DFT-PBE run on NbCu (space group P-6m2) finished: ρ = 8.424 g/cm3, mean nearest-neighbour (NN) spacing = 2.762 Å, unit cell dimension a = 2.762 Å, lattice parameter c = 4.669 Å, average of the 12 shortest interatomic distances from the Nb site = 2.794 Å
DFT-PBEsol run on PbNbO3 (space group Pm-3m), -2.4% biaxial strain in the (001) plane finished: ρ = 9.041 g/cm3, mean nearest-neighbour (NN) spacing = 2.151 Å, shortest O–X distance (X in the first shell) = 1.971 Å, maximum first-shell bond length around oxygen = 2.057 Å, strain perpendicular to the (001) plane = 1.867 %
DFT-PBE run on orthorhombic Lu2Ga2P2SbAs (space group Pmm2, No. 25) finished: ρ = 5.535 g/cm3, mean nearest-neighbour (NN) spacing = 2.546 Å, unit cell dimension a = 4.122 Å, unit-cell parameter b = 4.318 Å, lattice parameter c = 12.61 Å, average of the 4 shortest interatomic distances from the Lu site = 2.747 Å
rVV10 run on rhombohedral Ti2Si4C5 (space group R-3m, No. 166) finished: ρ = 3.672 g/cm3, mean nearest-neighbour (NN) spacing = 1.959 Å, unit cell dimension a = 3.065 Å, lattice parameter c = 44.71 Å, average of the 3 shortest interatomic distances from the Ti site = 2.121 Å
DFT-PBEsol run on trigonal RuNiCu (space group P3m1, No. 156) finished: ρ = 10.38 g/cm3, mean nearest-neighbour (NN) spacing = 2.503 Å, unit cell dimension a = 2.578 Å, lattice parameter c = 6.207 Å, average of the 12 shortest interatomic distances from the Ru site = 2.575 Å
DFT-PBEsol run on rhombohedral Pb2SeTe (space group R-3m, No. 166) finished: ρ = 8.411 g/cm3, mean nearest-neighbour (NN) spacing = 3.097 Å, unit cell dimension a = 4.426 Å, lattice parameter c = 21.68 Å, average of the 6 shortest interatomic distances from the Pb site = 3.131 Å
DFT-PBE run on MoWO5 (space group Pmma) finished: ρ = 6.941 g/cm3, mean nearest-neighbour (NN) spacing = 1.904 Å, unit cell dimension a = 7.288 Å, unit-cell parameter b = 3.805 Å, lattice parameter c = 6.208 Å, average of the 6 shortest interatomic distances from the Mo site = 1.988 Å
DFT-r2SCAN run on monoclinic Zn4SSe3 (space group Cc, No. 9) finished: ρ = 5.030 g/cm3, mean nearest-neighbour (NN) spacing = 2.392 Å, unit cell dimension a = 13.71 Å, unit-cell parameter b = 7.915 Å, lattice parameter c = 6.849 Å, lattice parameter β (conventional cell) = 109.5 degrees
DFT-PBEsol run on rhombohedral NaLiTa2O6 (space group R3, No. 146) finished: ρ = 7.149 g/cm3, mean nearest-neighbour (NN) spacing = 1.992 Å, unit cell dimension a = 5.345 Å, lattice parameter c = 13.74 Å, average of the 12 shortest interatomic distances from the Na site = 2.758 Å
DFT-PBEsol run on IrNb (space group P4/mmm) finished: ρ = 15.22 g/cm3, mean nearest-neighbour (NN) spacing = 2.783 Å, unit cell dimension a = 2.843 Å, lattice parameter c = 3.849 Å, average of the 12 shortest interatomic distances from the Nb site = 2.803 Å; vs expt.: density 15.2 g/cm³ (L1_0), a = 2.848, c = 3.859 Å (diffraction)
DFT-PBE run on rhombohedral IrAg (space group R-3m, No. 166) finished: ρ = 15.73 g/cm3, mean nearest-neighbour (NN) spacing = 2.764 Å, unit cell dimension a = 2.764 Å, lattice parameter c = 14.37 Å, average of the 12 shortest interatomic distances from the Ir site = 2.821 Å
DFT-PBEsol run on rhombohedral ZrTaC2 (space group R-3m, No. 166) finished: ρ = 10.47 g/cm3, mean nearest-neighbour (NN) spacing = 2.254 Å, unit cell dimension a = 3.209 Å, average of the 6 shortest interatomic distances from the Zr site = 2.313 Å
DFT-PBEsol run on wurtzite magnesium telluride finished: ρ = 3.782 g/cm3, mean nearest-neighbour (NN) spacing = 2.786 Å, unit cell dimension a = 4.559 Å, lattice parameter c = 7.411 Å, average of the 4 shortest interatomic distances from the Mg site = 2.788 Å; vs expt.: density 3.85 g/cm³ (wurtzite), a = 4.54, c = 7.39 Å (wurtzite, 298 K)
rev-vdW-DF2 run on monoclinic InB5N6 (space group Cm, No. 8) finished: ρ = 3.948 g/cm3, mean nearest-neighbour (NN) spacing = 1.513 Å, unit cell dimension a = 4.533 Å, unit-cell parameter b = 7.678 Å, lattice parameter c = 6.485 Å, lattice parameter β (conventional cell) = 109.5 degrees
rVV10 run on InBN2 (space group P-6m2) finished: ρ = 4.063 g/cm3, mean nearest-neighbour (NN) spacing = 1.887 Å, unit cell dimension a = 3.269 Å, average of the 3 shortest interatomic distances from the In site = 1.887 Å
DFT-PBE run on SnPbSi6 (space group P-42m) finished: ρ = 4.214 g/cm3, mean nearest-neighbour (NN) spacing = 2.465 Å, unit cell dimension a = 5.768 Å, lattice parameter c = 5.856 Å, average of the 4 shortest interatomic distances from the Pb site = 2.635 Å
DFT-PBEsol run on monoclinic InBNP (space group Cm, No. 8) finished: ρ = 5.341 g/cm3, mean nearest-neighbour (NN) spacing = 1.847 Å, unit cell dimension a = 14.12 Å, unit-cell parameter b = 3.019 Å, lattice parameter c = 5.011 Å, lattice parameter β (conventional cell) = 96.50 degrees
DFT-PBEsol run on cubic Sn3As2 (space group Pn-3m, No. 224) finished: ρ = 5.637 g/cm3, mean nearest-neighbour (NN) spacing = 2.893 Å, unit cell dimension a = 6.680 Å, average of the 4 shortest interatomic distances from the Sn site = 2.893 Å
DFT-r2SCAN run on YTlS2 (space group P63/mmc) finished: ρ = 5.668 g/cm3, mean nearest-neighbour (NN) spacing = 2.876 Å, unit cell dimension a = 4.010 Å, lattice parameter c = 15.04 Å, average of the 6 shortest interatomic distances from the Y site = 2.754 Å
DFT-PBE run on trigonal InGaAs2 (space group P3m1, No. 156) finished: ρ = 5.199 g/cm3, mean nearest-neighbour (NN) spacing = 2.543 Å, unit cell dimension a = 4.211 Å, lattice parameter c = 6.955 Å, average of the 4 shortest interatomic distances from the As site = 2.590 Å
DFT-PBEsol run on BiGeSbTe4 (space group I-4m2) finished: ρ = 6.829 g/cm3, mean nearest-neighbour (NN) spacing = 2.984 Å, unit cell dimension a = 6.076 Å, lattice parameter c = 12.04 Å, average of the 6 shortest interatomic distances from the Bi site = 3.061 Å
DFT-PBE run on Zn2As3I (space group C2/c) finished: ρ = 5.484 g/cm3, mean nearest-neighbour (NN) spacing = 2.536 Å, unit cell dimension a = 8.090 Å, unit-cell parameter b = 9.375 Å, lattice parameter c = 7.820 Å, lattice parameter β (conventional cell) = 99.89 degrees
DFT-PBEsol run on rhombohedral Al3GaS6 (space group R3, No. 146) finished: ρ = 3.293 g/cm3, mean nearest-neighbour (NN) spacing = 2.372 Å, unit cell dimension a = 6.050 Å, lattice parameter c = 16.37 Å, average of the 4 shortest interatomic distances from the S site = 2.421 Å
DFT-PBEsol run on trigonal CdHg3S3Te (space group P3m1, No. 156) finished: ρ = 7.089 g/cm3, mean nearest-neighbour (NN) spacing = 2.575 Å, unit cell dimension a = 4.262 Å, lattice parameter c = 13.97 Å, average of the 4 shortest interatomic distances from the Hg site = 2.638 Å